Simulation summary

Sr5Ta4O15 in P-3m1 by MACE-MPA-0 (machine-learned potential) → average volume per atom 14 Å3/atom
PbSnS2 in C2/m, neutral Pb-on-S antisite (site 4 of 4), 48-atom cell by optB88-vdW (remark: doubtful: the cells may differ in a second way, such as a distortion that only some of them made, so their differences needn't come from the stated change) → calculated energy gap between occupied and unoccupied states 0.000 eV
Cd1 Te3 Zn2(100) surface in #36, thickness t = 19.7 Å by HSE06 hybrid DFT → calculated E_g (direct) 2.286 eV
TiNiCu2 in P4/nmm, (101) surface, 8.8 Å film by r2SCAN meta-GGA → nearest-neighbor distance averaged over all atoms 2.431 Å, height difference between the highest and lowest nuclei in the film 7.768 Å, minimum nearest-neighbour distance 2.350 Å
ZrSnSiGeO8 in I-4m2 by r2SCAN meta-GGA → formation energy -2.6 eV atom⁻¹
ZrPd2Sb in P63/mmc, As substituting for Sb, 1 in 8 by vdW-DF3-opt2 → substitution energy E_sub 0.2 eV
At1 La1 O1, 2D slab by r2SCAN meta-GGA → ionization potential 6.3 eV
InBi (indium bismuthide) in #129, Co on the In site, site fraction 1/16 by DFT (PBEsol) → unit-cell edge length a 4.945 Å, unit-cell parameter c 4.699 Å, average nearest-neighbor distance at the 12-coordinate dopant site 3.371 Å, per-atom volume change ΔV/V_0 -1.895 %
Mo3 Nb1 Se4 Te4 in #156, I on the Te site (site 2 of 4), 6.25% I-doped by rev-vdW-DF2 → electronic density of states near the Fermi level (within about 0.4 eV) 0.250 states/eV per atom
AuTeH in P-1, Bi substituting for Te, 1 in 12 by rVV10 → substitution energy E_sub 0.5 eV
Li2O in P42/mnm, (101) surface, 12.4 Å film by TASK → ionization potential 3.8 eV
In3 Zr5 in #65, Mg on the In site (next to 4 In and 8 Zr), 8.33% Mg-doped by mBEEF → electronic density of states near the Fermi level (within about 0.4 eV) 0.901 states/eV per atom
Al3 V4(100) surface in #139, thickness t = 7.8 Å by r2SCAN meta-GGA → electronic density of states near the Fermi level (within about 0.2 eV) 0.817 states/eV per atom
ordered Sn0.5Ge0.5 in #8 by r2SCAN meta-GGA → electronic density of states near the Fermi level (within about 0.4 eV) 0.073 states/eV per atom
Hf1 O1 Zr2 in #52 by DFT-LDA → electronic density of states near the Fermi level (within about 0.4 eV) 0.594 states/eV per atom
Zr2V3Pt in P63/mmc, (10-10) surface, 4.4 Å film by HSE06 hybrid DFT (remark: doubtful: it includes the strain energy of another functional's geometry) → surface formation energy 2.3 J m-2
V7Rh in I4/mmm, (100) surface, 10.4 Å film by HSE06 hybrid DFT (remark: doubtful: it includes the strain energy of another functional's geometry) → surface formation energy 2.9 J m-2
ScHf2N3 in P-3m1, (10-10) surface, 11.0 Å film by PET-OMAD-S (machine-learned potential) → surface formation energy 3.2 J m-2
Co3 Ti1 in #139 by EAM (force field) → average volume per atom 13 Å3/atom; vs expt.: Co3 Ti1 (Pm-3m): volume 11.38 Å³/atom (diffraction)
CdHgOSe in Pca21 by DFT (PBEsol) → θ_D^el 155.0 K
Mg3Sc3Pd2Au in P-62m by PET-OMat-S (machine-learned potential) → formation energy -0.6 eV atom⁻¹
KNbO3 (potassium niobate) in #38, N on the O site (5-fold site), site fraction 1/24 by MS-PBEl → net spin magnetic moment per cell 1 μ_B, maximum spin magnetic moment on a single atom 0.521 μ_B
C8 Hf1 Ta3 V4 in #6, neutral C vacancy defect (site 7 of 8), 32-atom cell, μ_i = μ_i(pure element) by PET-OMat-S (machine-learned potential) → ΔE_f 0.0 eV
Mg2 S1 Se5 Zn4 in #156, neutral Mg vacancy defect (site 1 of 2), 48-atom cell, μ_i = μ_i(pure element) by r2SCAN meta-GGA → ΔE_f 5.2 eV